First-principles data

Compound; Symmetry; System; experimental value; Method; Remark; Result
α-germanium selenide; Pnma, No. 62; free-standing 2D crystal, 3 layers; GeSe (Pnma): smallest direct gap 1.52 eV (nanostructure, 4 layers, diffuse reflectance); HSE06@PBE; -; theoretical lowest direct band-gap energy E_dir 1.370 eV
Ge2SSe; -; sheet; -; PBE; -; conduction band minimum below the vacuum level 3.27 eV
GaInPSb; P3m1, No. 156; (11-20) face, 4.2 Å film; -; PBEsol; -; surface energy σ 0.46 J/m^2
Al2Zn; P-3m1, No. 164; Ga_Al defect, under -3% of biaxial strain in the (0001) plane ({111} on the underlying cubic axes), 5.56% Ga; -; PBE; -; density of electronic states g(E) within roughly 0.4 eV on either side of the Fermi level 0.325 states/eV per atom
Al5GaN6; P3m1, No. 156; v_Al⁰ defect (site 1 of 5), 48-atom cell; -; r2SCAN+D4; -; "M_tot per cell 2.969 Bohr magnetons; largest local magnetic moment (spin contribution) 0.492 Bohr magnetons"
NiCoFe2; P4/mmm, No. 123; -; -; PBE; without LO-TO splitting; highest phonon wavenumber at q = 0 (without LO–TO splitting) 245 cm-1
Al2LiNaO4; C2/m, No. 12; (010) face, 7.1 Å film; -; PBEsol; -; theoretical bandgap 3.14 eV
rutile chromium dioxide; -; O_i⁰ defect, 24-atom cell; -; AM05; -; "density of electronic states g(E) within roughly 0.4 eV on either side of the Fermi level 0.356 states/eV per atom; spin polarization ratio near the Fermi energy 91.62 %; M_tot per cell 16 Bohr magnetons; largest local magnetic moment (spin contribution) 2.213 Bohr magnetons"
monoclinic lanthanum borate; -; -; volume 12.86 Å³/atom (diffraction); MACE-MPA-0 (machine-learned potential); -; cell volume per atom 13.3 Å³ per atom
AlGaIn4N6; P3m1, No. 156; v_N⁰ defect (site 6 of 6), 36-atom cell; -; r²SCAN; doubtful; "M_tot per cell 0.122 Bohr magnetons; largest local magnetic moment (spin contribution) 0.012 Bohr magnetons"
γ-gallium selenide; R3m, No. 160; free-standing 2D crystal, 2 layers; -; LDA; -; cleavage energy E_cl 0.15 J/m^2
InBiSe3; C2/m, No. 12; -; -; PET-OMat-S+D3(BJ) (machine-learned potential); -; E_form -0.45 eV per atom